First-principles data

* EuZn$_2$P$_2$ (P-3m1, #164), (11-20)-oriented surface, 4.0 Å thick: DFT (PBEsol) magnetic moment 1.40 μ_B/atom
* NbMn (Cmmm), (010) surface, 6.7 Å film: DFT (PBEsol) magnetic moment 0.51 μ_B/atom
* FePd$_2$Ni$_4$ (C2/m, #12), (100)-oriented surface, 12.7 Å thick: DFT (r2SCAN) magnetic moment 0.97 μ_B/atom
* LiNbO3-type manganese titanate: DFT (r2SCAN) (remark: not the ground state) magnetic moment 1.00 μ_B/atom
* MgNi$_2$O$_3$ (P-3m1, #164), (10-10)-oriented surface, 10.3 Å thick: DFT (PBEsol) (remark: doubtful) magnetic moment 0.44 μ_B/atom
* Mn3AlC (Pm-3m): optB88-vdW magnetic moment 1.20 μ_B/atom [observed: saturation moment per atom 0.726 μB (powder, 77 K, Faraday balance)]
* PtCrSb$_2$, thin film exposing the (10-10) face, thickness ≈ 7 Å, Bi substituted for the outermost Sb: DFT (LDA) magnetic moment 0.76 μ_B/atom
* rock-salt nickel(II) oxide: DFT (PBEsol) (remark: not the ground state; doubtful) magnetic moment 0.57 μ_B/atom
* FeNiI$_4$ (P2$_1$/m, #11), 2D form, layer count 1: DFT (r2SCAN) magnetic moment 1.00 μ_B/atom
* Au, (111) film, about 12 Å thick, with Ni for the outermost Au: DFT (PBEsol) (remark: doubtful) magnetic moment 0.25 μ_B/atom
* molybdenum dioxide (MoO$_2$), thin film exposing the (100) face, thickness ≈ 9 Å, S substituted for the outermost O: PW91 magnetic moment 0.32 μ_B/atom
* stranskiite (CuZn$_2$As$_2$O$_8$): PBEsol+U magnetic moment 0.08 μ_B/atom